IrGe (Pnma), biaxially strained by -0.5% in the (001) plane
functional: r²SCAN
longest Ir bond length in the first coordination shell: 3.195 Å
relative change in the (001) interplanar spacing: 0.562 %

IrPt (P4/mmm)
functional: GGA-PBEsol
electronic DOS in a window of about ±0.2 eV centered on the Fermi energy: 1.370 states/eV per atom
⟨vF⟩: 4.557 10⁵ m/s

Eu2STe (P4/mmm)
functional: r²SCAN
remark: doubtful
electronic DOS in a window of about ±0.2 eV centered on the Fermi energy: 0.462 states/eV per atom
spin polarization P close to the Fermi level: 89.37 %

Y2CoAl8 (P4/mmm)
functional: GGA-PBE
electronic DOS in a window of about ±0.4 eV centered on the Fermi energy: 0.328 states/eV per atom
polycrystalline shear modulus in the Voigt-Reuss-Hill approximation: 66.89 GPa
E_Hill: 159.4 GPa
C11: 182.7 GPa
C12: 38.84 GPa
C13: 37.38 GPa

W3Re (Immm)
functional: SCAN
electronic DOS in a window of about ±0.2 eV centered on the Fermi energy: 0.582 states/eV per atom
⟨vF⟩: 6.712 10⁵ m/s

rhombohedral BiFeO3 (R3c)
functional: GGA-PBEsol
remark: not the ground state; doubtful
cell volume per atom: 11.5 Å³ per atom
measured: volume 12.46 Å³/atom (298 K, diffraction)

Sr2Ni2GeO7 (P2_1)
functional: PBE+U
magnetic moment: 0.00 μB per atom

CdZnSSe (P3m1)
functional: GGA-PBE
polycrystalline shear modulus in the Voigt-Reuss-Hill approximation: 20.06 GPa
E_Hill: 53.36 GPa
C11: 75.04 GPa
C12: 38.50 GPa
C13: 35.41 GPa

Zr2Ag (I4/mmm)
functional: GGA-PBEsol
electronic DOS in a window of about ±0.2 eV centered on the Fermi energy: 0.627 states/eV per atom
⟨vF⟩: 4.157 10⁵ m/s

Hg2SeTe (P3m1)
functional: r²SCAN+D3(BJ)
cell volume per atom: 32.1 Å³ per atom

GeSSe, atomically thin sheet, biaxial in-plane strain ε = -1.5%
functional: PET-OMat-S (machine-learned potential)
remark: without LO-TO splitting
maximum zone-center phonon frequency (no LO-TO splitting): 360 cm⁻¹

In2AlP2As (Imm2), -2% uniaxial strain along [010]
functional: GGA-PBEsol
longest As bond length in the first coordination shell: 2.619 Å
mean transverse strain ε_trans: 0.542 %